[DFT-PBEsol] Mo₆Sn₂O in Fm3̄m, cubic: volume = 15.2 Å³ per atom
[DFT-r2SCAN] BeCd₃S₂Se₂ in R3m, rhombohedral: volume = 19.6 Å³ per atom
[MS2] MgZr₂Ga in P4/mmm, tetragonal: volume = 19.7 Å³ per atom
[SevenNet-0+D3(BJ) (machine-learned potential)] LaThN2I in P21/m, at 2 GPa: volume = 23.6 Å³ per atom
[OFR2] ScNiZn₄ in P6̄m2, hexagonal: volume = 14.6 Å³ per atom
[DFT-PBEsol] Cr₂Te₃Se in P2₁, monoclinic: volume = 21.6 Å³ per atom
[PET-OMat-S (machine-learned potential)] Cu₂Ag₅ in C2/m, monoclinic: volume = 16.2 Å³ per atom
[PET-OMAD-S (machine-learned potential)] NiCu4 in I4/m, +2.4% biaxial strain in the (001) plane: volume = 11.2 Å³ per atom
[DFT-r2SCAN] chalcopyrite zinc tin diphosphide, (100) in-plane biaxial strain of +0.8%: volume = 22.8 Å³ per atom
[DFT-PBEsol] K₂MnCl₄Br₂ in I4/mmm, tetragonal, (001) in-plane biaxial strain of +2.4%: volume = 26.6 Å³ per atom
[DFT-PBEsol] Mg₃CuGa₂Al₃ in P6̄2m, hexagonal: volume = 17.3 Å³ per atom
[DFT (LDA)] SrHgSi in P6₃/mmc, hexagonal, +2.4% strain applied along the [0001] axis: volume = 24.8 Å³ per atom
[revTPSS] RuPt₇ in Fm3̄m, cubic: volume = 14.8 Å³ per atom
[DFT-r2SCAN] SrAu₂In₅ in C2/m, monoclinic: volume = 24.9 Å³ per atom
[MS1] RbNaZn₂P₂ in P4mm, tetragonal: volume = 23.1 Å³ per atom
[MACE-MPA-0 (machine-learned potential)] KLiZnO2 in P3m1: volume = 13.1 Å³ per atom
[HSE06+D3(BJ)] niobium(IV) oxide (NbO₂) in Cm, monoclinic: volume = 11.8 Å³ per atom [experimental value: NbO2 (I41/a): volume = 11.68 Å³/atom (diffraction)]
[WC] CaBiS₂Br in C2/m, monoclinic, (010) in-plane biaxial strain of +1%: volume = 26.9 Å³ per atom
[PET-MAD-S 1.6 (machine-learned potential)] Ga4P3As in P3m1, -0.5% biaxial strain in the (11-20) plane: volume = 20.7 Å³ per atom
[optPBE-vdW] MnCaSe₂ in R3̄m, rhombohedral (remark: not the ground state): volume = 23.4 Å³ per atom
[DFT-r2SCAN] CrPt₄ in I4/m, tetragonal (remark: not the ground state): volume = 15.0 Å³ per atom
[DFT-PBEsol] BZO (BaZrO₃) in I4/mcm, tetragonal: volume = 14.6 Å³ per atom [experimental value: BaZrO3 (Pm-3m): volume = 14.73 Å³/atom (diffraction)]
[DFT-PBEsol] CdAlNO in Pmc2₁, orthorhombic: volume = 12.7 Å³ per atom
[BEEF-vdW] Ga₂AlAsSb₂ in P3m1, trigonal, +1.5% strain applied along the [0001] axis: volume = 28.8 Å³ per atom